When Sr2ZnO2Br2 in C2/m (on the lattice of Sr2ZnO2I2) is calculated with r2SCAN (remark: without LO-TO splitting), the ω_max(Γ) is 665 cm-1.
We ran r2SCAN on VKBr₆ in C2/m, no. 12 (remark: without LO-TO splitting) and found that its ω_max(Γ) is 249 cm-1.
We ran PBEsol on CdAg₂SiO₄ in I4̄2m, no. 121 (with the lattice vectors of Ag₂ZnSiO₄) (remark: without LO-TO splitting) and found that its ω_max(Γ) is 954 cm-1.
When Ga₃AlCa₄O₁₀ in Fmm2, no. 42 is calculated with PBEsol (remark: without LO-TO splitting), the ω_max(Γ) is 773 cm-1.
We ran PBEsol on AlAg₃B₈ in P6/mmm, no. 191 (remark: without LO-TO splitting) and found that its ω_max(Γ) is 812 cm-1.
When Cd₅SSe₂Te₂ in R3m, no. 160 is calculated with r2SCAN (remark: without LO-TO splitting), the ω_max(Γ) is 272 cm-1.
When BeSe in P4/nmm (+1% uniaxial strain along [100], other dimensions held) is calculated with r2SCAN+D3(BJ) (remark: without LO-TO splitting), the ω_max(Γ) is 614 cm-1. Measurements on BeSe (F-43m) find a highest zone-centre phonon of 501 cm⁻¹ (film, Raman scattering).
When GeSi₆C in R3m, no. 160 (pressurized to 5 GPa) is calculated with r2SCAN (remark: without LO-TO splitting), the ω_max(Γ) is 770 cm-1.
When Ni₃BaO₄ in Cmmm, no. 65 is calculated with MACE-MPA-0 (machine-learned potential) (remark: doubtful: it relaxed to a cell whose proportions differ from the given one's by over 8%; without LO-TO splitting), the ω_max(Γ) is 368 cm-1.
We ran r2SCAN on c-boron nitride (uniaxial [111] strain of -1%) (remark: without LO-TO splitting) and found that its ω_max(Γ) is 1072 cm-1. In the lab, unstrained BN (zinc blende (cubic), F-43m) shows a highest zone-centre phonon of 1056 cm⁻¹ (Raman scattering).
We ran SevenNet-0 (machine-learned potential) on AuCoBa₂N in P4/mmm, no. 123 (remark: without LO-TO splitting) and found that its ω_max(Γ) is 777 cm-1.
We ran MACE-MPA-0 (machine-learned potential) on TiInSeS in R3m (remark: without LO-TO splitting) and found that its ω_max(Γ) is 288 cm-1.
When Al₅GaN₆ in P31m, no. 157 is calculated with r2SCAN (remark: without LO-TO splitting), the ω_max(Γ) is 743 cm-1.
We ran r2SCAN on strontium gallium tantalate in I4/m, no. 87 (remark: without LO-TO splitting) and found that its ω_max(Γ) is 855 cm-1.
We ran r2SCAN on Ta2W2Cu in C2/m (on the lattice of Ta2W2Mo) (remark: without LO-TO splitting) and found that its ω_max(Γ) is 181 cm-1.
We ran PBEsol on PtLaSbO₆ in P312, no. 149 (remark: without LO-TO splitting) and found that its ω_max(Γ) is 665 cm-1.